Simulation summary

| crystal | symmetry | system | experiment | theory | remark | result |
|---|---|---|---|---|---|---|
| SrTiPt2Al | I-4m2 | - | - | DFT (PBEsol) | - | incompressibility 109 GPa |
| MgAu2Sn | P4/mmm | - | - | PBEsol+SOC | - | ΔEf -0.3 eV per atom |
| Ag2MgHgF6 | R-3 | - | - | rev-vdW-DF2 | - | volume per atom 14 Å3/atom |
| ScBS3 | C2/m | - | - | TASK | - | harmonic mean of the directional hole effective masses 0.807 m_e |
| Sr2BaAl | P4mm | - | - | vdW-DF | - | θD from elastic constants 156.2 K |
| SrCa2Ga4 | Immm | - | - | r2SCAN meta-GGA | doubtful: two programs disagree under PBEsol | maximum first-shell Ga–neighbour separation r_max 2.523 Å |
| CuAgB2Se4 | P-1 | - | - | DFT (PBEsol) | - | incompressibility 34 GPa |
| YCuSTe | R-3m | - | - | PET-OMAD-S (machine-learned potential) | - | ΔEf -1.1 eV per atom |
| 2Ha-tantalum(IV) selenide | - | - | - | DFT-LDA | - | average DOS within approximately ±0.2 eV of the Fermi level 0.837 states/eV per atom |
| SnSi6C | P3m1 | at 5 GPa | - | DFT (PBEsol) | without LO-TO splitting | highest-frequency Γ mode without LO–TO splitting 600 cm⁻¹ |
| TaMo5Rh2 | P-4m2 | at the lattice parameters of TaV5Rh2 | - | OFR2 | - | calculated band gap Eg 0.0 eV |
| lanthanum(III) sulfide | R-3c | - | La2S3 (Pnma): volume 25.78 Å³/atom (diffraction) | r2SCAN meta-GGA | - | volume per atom 30 Å3/atom |
| MnFeNiGa | F-43m | - | - | BLYP | - | ΔEf -0.1 eV per atom |
| InBPSb | R3m | -1.5% axial strain in the [0001] direction | - | vdW-DF3-opt1 | - | strain-induced change in total energy 2.619 meV/atom; uniaxial stress σ (positive in tension) -2.516 GPa |
| CsRbAuF6 | Cm | (010) in-plane biaxial strain of +3% | - | DFT (PBEsol) | - | lowest optical-branch frequency at the BZ center (negative for an imaginary mode) 48.18 cm⁻¹ |
| NiCuSn4 | P4/mmm | - | - | SevenNet-0 (machine-learned potential) | - | volume per atom 22 Å3/atom |
| CsY2TlSe4 | P-6m2 | +1% axial strain in the [0001] direction | - | optB88-vdW | - | volume per atom 31 Å3/atom |
| Cu2CoIrS4 | Pm | - | - | DFT-LDA | - | ΔEf -0.4 eV per atom |
| LiPdH | P4/mmm | - | - | RPA@r2SCAN | - | ΔEf -0.3 eV per atom |
| Ge5Si7 | P3m1 | - | - | DFT (PBEsol) | - | harmonic mean of the directional hole effective masses 0.147 m_e; G_VRH 57.86 GPa; Hill Young's modulus EH 141.0 GPa; C11 168.6 GPa; C12 46.58 GPa |
| InGa5B2Sb8 | R3m | - | - | DFT (PBEsol) | - | ΔEf 0.2 eV per atom |
| Ba2HfMnO6 | Fm-3m | - | - | HSE06 hybrid DFT | not the ground state | volume per atom 13 Å3/atom |
| cadmium(II) oxide | R3m | - | CdO (rocksalt, Fm-3m): highest zone-centre phonon 262 cm⁻¹ (infrared measurements) | MACE-MPA-0 (machine-learned potential) | without LO-TO splitting | highest-frequency Γ mode without LO–TO splitting 432 cm⁻¹ |
| AgLa2C3O9F | P-6m2 | - | - | EV93 | - | average electronic part of the relative permittivity 3.346; long-wavelength index of refraction (isotropic average) 1.829; signed birefringence (nε − nω) -0.210 |